Computed values

Sc3RuPt2 in #12 by HSE06 (remark: doubtful: the cells may differ in a second way, such as a distortion that only some of them made, so their differences needn't come from the stated change) -> DOS within ~0.4 eV of EF 0.319 states/eV per atom
CsAcF4 in #123 by SevenNet-l3i5 (machine-learned potential) -> E_form -3.77 eV per atom
wurtzite AlSb, -1.5% biaxial strain in the (0001) plane by HSE06 -> calculated band gap Eg 1.57 eV; vs expt.: unstrained AlSb (cubic, F-43m): band gap 1.62 eV (298 K)
InGa2AsSb2 in #8 by PBEsol -> E_form -0.14 eV per atom
Sr2P in R-3m by r²SCAN+D3(BJ) -> lattice constant a 4.435 Å, c-axis length 22.10 Å, mass density 2.729 g/cm³, average distance from each atom to its closest neighbor 3.000 Å, mean nearest-neighbour (NN) distance of strontium for a coordination number of 3 3.000 Å
NiRhF6 in R-3, -2.4% biaxial strain in the (0001) plane by LDA -> net spin moment 0.31 μ_B/atom
Na3LiBe2S4 in #8 by r²SCAN+D3(BJ) -> average high-frequency dielectric constant 3.829, directionally averaged long-wavelength refractive index 1.957
ScNiSn in #216 by LDA -> volume 18.2 Å3/atom; vs expt.: ScNiSn (Pnma): volume 18.03 Å³/atom (diffraction)
ZrGeO4 in #65, -3% biaxial strain in the (001) plane by r²SCAN -> volume 10.7 Å3/atom; vs expt.: unstrained ZrGeO4 (I41/a): volume 10.41 Å³/atom (diffraction)
TiSn2Te6 in #162 by LDA -> calculated band gap Eg 0.00 eV
Mg3SnS4 in P4/mmm, +1.8% shear strain between [100] and [001] by HSE06 (remark: without LO-TO splitting) -> ω_max(Γ) 319 cm-1
BaAg2VS4 in #23 by AM05 -> net spin moment 0.12 μ_B/atom
Li3AgIn2Cl6 in #5 by HSE06 (remark: doubtful: it includes the strain energy of another functional's geometry) -> ΔE_mix vs. Immm Li2InCl3 and Immm Ag2InCl3 3.280 meV atom⁻¹
LaAsO3 in #160 by PBEsol (remark: doubtful) -> hole eff. mass (directional harmonic avg.) 3.511 mₑ
Mg2GeSe4 in #227 by r²SCAN (remark: without LO-TO splitting) -> ω_max(Γ) 317 cm-1
TiAgAl2 in #187 by LDA -> elastic Debye temperature θD 457.1 K